Simulation summary

When 1H-AlCaSi (#187) (+1.5% (0001) biaxial strain) is calculated with GGA-PBE, the volume is 22.8 Å³ per atom.
When MoW (#67) (+0.8% (001) biaxial strain) is calculated with DFT-LDA, the volume is 15.5 Å³ per atom.
When cubic HfO2 (Fm-3m) is calculated with r2SCAN meta-GGA, the volume is 10.6 Å³ per atom. Measurements on it find a volume of 11.15 Å³/atom (diffraction).
We ran PET-OMat-S (machine-learned potential) on Mg2SSe (R-3m) (-2.4% biaxial strain in the (11-20) plane) and found that its volume is 18.7 Å³ per atom.
We ran GGA-PBE on TiCoNiSi6 (P3m1) (at 5 GPa) and found that its volume is 13.8 Å³ per atom.
When ReMo2WS8 (#156) (-0.5% (0001) biaxial strain) is calculated with PBE+D3(BJ), the volume is 17.1 Å³ per atom.
We ran rSCAN on AlB2 (#191) (+1.5% (10-10) biaxial strain) and found that its volume is 8.6 Å³ per atom.
We ran GGA-PBEsol on rock-salt RbI (Fm-3m) (at 3 GPa) and found that its volume is 40.8 Å³ per atom. As measured, RbI (Fm-3m) at ambient pressure has a volume of 49.47 Å³/atom (diffraction).
We ran MACE-MPA-0 (machine-learned potential) on InNi2Ag (#216) and found that its volume is 15.0 Å³ per atom.
When SnGe (#166) is calculated with GFN1-xTB (tight binding), the volume is 28.6 Å³ per atom.
When Ge5S4Se6 (#164) is calculated with rev-vdW-DF2, the volume is 21.7 Å³ per atom.
When Ga4PAs3 (#156) is calculated with GGA-PBE, the volume is 23.3 Å³ per atom.
When HfCaRb2Se4 (#12) (+3.6% uniaxial deformation along [100]) is calculated with GGA-PBE, the volume is 30.4 Å³ per atom.
When GaCuO2 (#160) is calculated with GGA-PBEsol, the volume is 11.9 Å³ per atom. Experimentally, GaCuO2 (R-3m) has a volume of 11.32 Å³/atom (diffraction).
We ran PET-OMAD-S+D3(BJ) (machine-learned potential) on MgSn5O6 (#99) and found that its volume is 15.9 Å³ per atom.
When PdPt3Ge2Si2 (Pm) (-2.4% biaxial strain in the (001) plane) is calculated with MACE-MPA-0 (machine-learned potential), the volume is 15.5 Å³ per atom.
We ran GGA-PBEsol on NaBiTe2 (I41/amd) and found that its volume is 31.4 Å³ per atom.
When fluorite-type CoSi2 (Fm-3m) is calculated with GFN1-xTB (tight binding), the volume is 13.7 Å³ per atom. In the lab, it shows a volume of 12.87 Å³/atom (diffraction).
When AlSb (#119) is calculated with r²SCAN+D3(BJ), the volume is 22.8 Å³ per atom. Experimentally, AlSb (F-43m) has a volume of 28.86 Å³/atom (diffraction).
When Al2Mo (Fm-3m) is calculated with GGA-PBEsol, the volume is 18.2 Å³ per atom.
We ran PBE+D4 on AlIn2AsSb2 (#44) (pressure: 3 GPa) and found that its volume is 29.1 Å³ per atom.
When AlGa3P2As2 (#8) is calculated with r²SCAN+D3(BJ), the volume is 21.4 Å³ per atom.
We ran PET-OMat-S (machine-learned potential) on Cs2PdC2 (P-3m1) and found that its volume is 30.4 Å³ per atom. When it is measured, the volume is 29.02 Å³/atom (diffraction).
When TaInO4 (#65) (+1% (100) biaxial strain) is calculated with PET-MAD-S 1.6 (machine-learned potential), the volume is 12.5 Å³ per atom. Experimentally, unstrained TaInO4 (P2/c) has a volume of 11.98 Å³/atom (diffraction).